According to r²SCAN shifted to the HSE06 gap, IrPdCaO6 [P-31c, no. 163] has a calculated absorption threshold measured from the band-gap energy of 0.10 eV, a photon energy hν at the 10 per micron onset of direct absorption of 2.16 eV, a direct contribution to the absorption coefficient at 589 nm of 8.9 per μm and an ideal solar cell efficiency for a 0.5 μm thick absorber with direct absorption only of 21.1 %.
According to DFT-r2SCAN, Heusler InPd2Lu [Fm-3m, no. 225] has a shear modulus μ of 41.2 GPa, a modulus of elasticity of 111 GPa, a Poisson's ratio of 0.35, a crystal density of 11.3 g/cm3, a modulus of hydrostatic compression of 124 GPa and a universal elastic anisotropy index of 0.78.
At the r²SCAN+rVV10 level, BaAs2F8 [C2/m] shows an E_f of -2.79 eV per atom.
At the DFT-HSE06 level, double perovskite IrCuLa2O6 [P-1, no. 2] shows a magnitude of the largest Cu magnetic moment within atomic spheres of 0.75 μB and a magnitude of the largest Ir magnetic moment within atomic spheres of 0.54 μB. In the lab, IrCuLa2O6 (P-1) shows an ordered moment of 0.69 μB (triclinic double perovskite, for Cu, 1.6 K, neutron powder diffraction) and an ordered moment of 0.45 μB (triclinic double perovskite, for Ir, 1.6 K, neutron powder diffraction).
According to DFT-r2SCAN, ordered Zr0.5Ti0.5Rh3 [P63/mmc, no. 194] has a Zr-4d N(EF) per eV per Zr atom of 0.68, a Ti-3d N(EF) per eV per Ti atom of 1.16 and a Rh-4d N(EF) per eV per Rh atom of 0.79.
According to DFT-r2SCAN, Am6UO12 [R-3, no. 148] has a magnetization of 1.46 T and a spin polarisation at the Fermi level of 100 %.
According to DFT-r2SCAN, Ga8In [I4/mmm, no. 139] has a mean net atomic charge of In from Bader analysis of 0.21 e and a mean net atomic charge of Ga from Bader analysis of -0.03 e.
According to DFT-HSE06, CaP [P-62m, no. 189] has a calculated minimum direct band gap of 1.74 eV and a calculated Eg (with SOC) of 0.98 eV.
At the DFT-r2SCAN level, Sr2Au6Al [Fm-3m] shows an imaginary part of the interband dielectric function at 0.5 eV of 16, an imaginary part of the interband dielectric function at 0.75 eV of 27, an imaginary part of the interband dielectric function at 1 eV of 30, an imaginary part of the interband dielectric function at 1.25 eV of 34, an imaginary part of the interband dielectric function at 1.5 eV of 29 and an imaginary part of the interband dielectric function at 2 eV of 19.
At the r²SCAN+rVV10 level, InY8Sb3Te4 [R-3m, no. 166] shows a R(450 nm) of 33 %, a R(550 nm) of 34 %, a R(633 nm) of 29 % and a R(650 nm) of 28 %.
At the DFT-r2SCAN level, Mg3Pt4In4 [Immm] shows a volume per atom of 18.9 Å³ per atom.
According to DFT-r2SCAN, Sn2GaAg [P4/mmm, no. 123] has a calculated Eg (with SOC) of 0.00 eV.